Simulation summary

| compound | space group | system | observed | theory | remark | result |
|---|---|---|---|---|---|---|
| LiBr | P63/mmc | - | LiBr (NaCl structure, Fm-3m): shear modulus 15.02 GPa (polycrystal, 298 K, Voigt-Reuss-Hill average of single-crystal constants, from single-crystal elastic constants), Young's modulus 37.67 GPa (polycrystal, 298 K, Voigt-Reuss-Hill average of single-crystal constants, from single-crystal elastic constants) | r2SCAN+rVV10 | - | modulus of rigidity 18 GPa; Young's modulus E 46 GPa |
| MnFe3Al8 | P42/mnm, #136 | without spin polarization | - | r2SCAN | - | density 4.82 g cm⁻³; atomization energy per atom 4.03 eV per atom; electronic DOS g(E_F) 0.522 per eV per atom |
| BaIn2BiSb | R-3m | - | - | HSE06 with spin-orbit coupling | - | Weyl node separation (nodes closest to E_F, HSE06) 0.00 Å⁻¹; log10 of the conduction electron concentration in cm⁻³ at 300 K (HSE06) 16.7 |
| Fe2SeS2 | Cc, #9 | - | - | r2SCAN+rVV10 | - | calculated lowest direct bandgap 0.83 eV |
| YMgScZrO6 | R3 | - | - | HSE06 | - | calculated lowest direct bandgap 6.41 eV; calculated band gap including spin-orbit coupling 6.35 eV |
| LaCoO3 | Pnma | - | LaCoO3 (R-3c): formation enthalpy -1232 kJ/mol (powder, 298.15 K, acid solution calorimetry) | r2SCAN+U | - | formation energy per atom -2.55 eV per atom |
| PtV2Te3 | R-3m, #166 | - | - | r2SCAN+rVV10 | - | density 8.24 g cm⁻³; energy relative to competing phases 147 meV atom⁻¹; atomization energy per atom 4.34 eV per atom; electronic DOS g(E_F) 0.50 per eV per atom |
| Cu2FeRh3O7 | R3m, #160 | - | - | r2SCAN+U | the magnetic order is undecided | maximum local magnetic moment 3.65 Bohr magnetons; magnetic polarization J 0.00 T |
| Sr3BiO5 | Pm, #6 | - | - | r2SCAN | - | density 5.90 g cm⁻³; atomization energy per atom 4.84 eV per atom |
| Cs3RbPb2Sn2 | C2, #5 | - | - | r2SCAN+rVV10 | - | energy relative to competing phases 23 meV atom⁻¹ |
| Ca2CuTeO6 | P21/c, #14 | - | - | r2SCAN | - | volume 11.8 A^3/atom |
| Ti3OsReO10 | P-421m, #113 | - | - | r2SCAN+U | - | formation energy per atom -2.51 eV per atom |
| Mn2RhSi | I-4m2, #119 | - | - | r2SCAN | - | volume 13.2 A^3/atom |
| HgF2 | Cmce | - | HgF2 (Fm-3m): formation enthalpy -400 kJ/mol (298 K) | r2SCAN | - | formation energy per atom -1.57 eV per atom |
| Y3HfPt4PbBi3 | P-4m2, #115 | - | - | r2SCAN | - | modulus of rigidity 48 GPa; Young's modulus E 126 GPa |
| YC3N5 | P2/m, #10 | - | - | r2SCAN+rVV10 | - | net spin moment 0.00 μB/atom |
| In2SiSe5 | Pc | - | - | r2SCAN+rVV10 | - | formation energy per atom -0.60 eV per atom |
| Bi2Zn2Mn3In4Te8 | Pmm2, #25 | - | - | GLLB-SC | - | calculated minimum direct gap minus fundamental gap from GLLB-SC 0.00 eV |
| PtHfTeSe6 | P21/m, #11 | - | - | r2SCAN+rVV10 | - | calculated bandgap 0.50 eV |
| Cs2CuInCl6 | Fm-3m, #225 | (210) surface plane | - | r2SCAN | - | surface energy 0.19 J m⁻² |
| CuFeO(OH)2F | P-1, #2 | - | - | r2SCAN+U+rVV10 | - | modulus of rigidity 49 GPa; Young's modulus E 126 GPa |
| Zr3O2 | Imm2, #44 | - | - | r2SCAN | - | density 6.76 g cm⁻³; energy relative to competing phases 31 meV atom⁻¹; atomization energy per atom 6.87 eV per atom; electronic DOS g(E_F) 0.07 per eV per atom |
| BiMg3O5 | P1 | - | - | r2SCAN+rVV10 | - | calculated lowest direct bandgap 1.95 eV |
| ZnGaPO | Pca21, #29 | - | - | r2SCAN+rVV10 | - | net spin moment 0.00 μB/atom |